Simulation summary

When BiTlLiCs in R3m is calculated with MGGAC, the computed band gap Eg is 0.78 eV.
We ran B1WC on C6H18AlCl3N2 in Pnma (+2% uniaxial strain parallel to [100]) and found that its computed band gap Eg is 7.30 eV.
When AlLaSe2 in Cm (under an applied pressure of 1.5 GPa) is calculated with evGW0@r2SCAN (remark: doubtful), the computed band gap Eg is 1.17 eV.
We ran hybrid DFT (HSE06) on Ta3Cu5 in P4/mmm (+2.4% biaxial strain in the (001) plane) and found that its computed band gap Eg is 0.00 eV.
We ran PBEsol+D3(BJ) on SC16 GaAs in Pa-3 (-1.5% uniaxial strain along [111]) and found that its computed band gap Eg is 0.00 eV. Experiment gives unstrained GaAs (sphalerite, F-43m) a band gap of 1.43 eV (at Γ).
When Pb3ZnSe4 in R-3m is calculated with hybrid DFT (HSE06), the computed band gap Eg is 0.55 eV.
We ran r2SCAN+D4 on AlGa2NAs2 in P3m1 and found that its computed band gap Eg is 0.00 eV.
We ran hybrid DFT (HSE06) on Al2GaInBP5 in Cm and found that its computed band gap Eg is 1.38 eV.
When ZrGe5N8 in I-4 is calculated with hybrid DFT (HSE06), the computed band gap Eg is 2.78 eV.
We ran MS1 on Mg4ZnSeTe4 in Imm2 and found that its computed band gap Eg is 2.34 eV.
When Fe3CoPdMn in P3m1 is calculated with DFT-PBEsol, the computed band gap Eg is 0.00 eV.
We ran optPBE-vdW on PtPd2Co2 in I4mm (at the lattice parameters of Co2Pd2Ni) and found that its computed band gap Eg is 0.00 eV.
When ε-Fe ([11-20], [1-100] shear strain component = +3.6%) is calculated with WC, the computed band gap Eg is 0.00 eV. In experiments on unstrained Fe (phase not stated), the band gap is 0 eV (a metal, no gap).
When C10H6P4O4 in Fmmm is calculated with DFT (r2SCAN), the computed band gap Eg is 0.36 eV.
When hexagonal SrNiO3 in P63/mmc (at 3 GPa) is calculated with revM06, the computed band gap Eg is 5.00 eV.
When AgCo4 in I4/m is calculated with DFT (LDA), the computed band gap Eg is 0.00 eV.
We ran r2SCAN+SOC on NiPd2 in P-3m1 and found that its computed band gap Eg is 0.00 eV.
When SrRu2Ga5 in Immm (+3% shear strain between [010] and [100]) is calculated with HISS, the computed band gap Eg is 0.00 eV.
We ran HSE06@PBE on Ag3AsSe3 in R3c (+0.75% biaxial strain parallel to (0001)) and found that its computed band gap Eg is 1.46 eV.
When Y2Si2O7 in P21/m is calculated with DFT (r2SCAN), the computed band gap Eg is 5.97 eV.
When RuCoCaGe2 in I-4m2 (uniaxially strained by +2.4% along [001], zero transverse strain) is calculated with DFT (r2SCAN), the computed band gap Eg is 0.00 eV.
We ran hybrid DFT (HSE06) on BiLaMg2O6 in R3 (R3 site ordering, fraction of unlike pairs = 50%) and found that its computed band gap Eg is 1.88 eV.
When ilmenite-type SnZnO3 in R-3 (+0.5% uniaxial strain parallel to [0001]) is calculated with PBE0@PBE, the computed band gap Eg is 4.03 eV. In the lab, unstrained SnZnO3 (R-3) shows an optical gap of 3.7 eV (at an unstated temperature, by optical absorption).
When SnTiScN in P-6m2 is calculated with hybrid DFT (HSE06), the computed band gap Eg is 0.00 eV.
When MoCl6 in P-31m (at 2 GPa) is calculated with TASK, the computed band gap Eg is 1.31 eV.
We ran HSE12s on ordered Sr0.5Ca0.5S2 in P4/nbm and found that its computed band gap Eg is 2.34 eV.
We ran B1WC on Hg3Cd2S2Se3 in Cm and found that its computed band gap Eg is 0.48 eV.
We ran M06-SX on La2As4O8BrCl in I4/mmm (at the lattice parameters of La2Sb4O8BrCl) and found that its computed band gap Eg is 1.15 eV.
When Pb2RuCaO6 in R-3 (+1.5% uniaxial strain parallel to [1-100]) is calculated with PBEsol+DMFT, the computed band gap Eg is 0.00 eV.
We ran DFT-PBEsol on Ni2Pt3Fe2 in Cm (-3% biaxial (010) strain at constant perpendicular cell length) and found that its computed band gap Eg is 0.00 eV.
We ran DFT-PBEsol on Sn3Pd in Pmmn and found that its computed band gap Eg is 0.00 eV.
When Al4GaInAs4P2 in Cm (at the lattice parameters of InGaAl4Sb4P2) is calculated with r2SCAN+D3(BJ), the computed band gap Eg is 0.80 eV.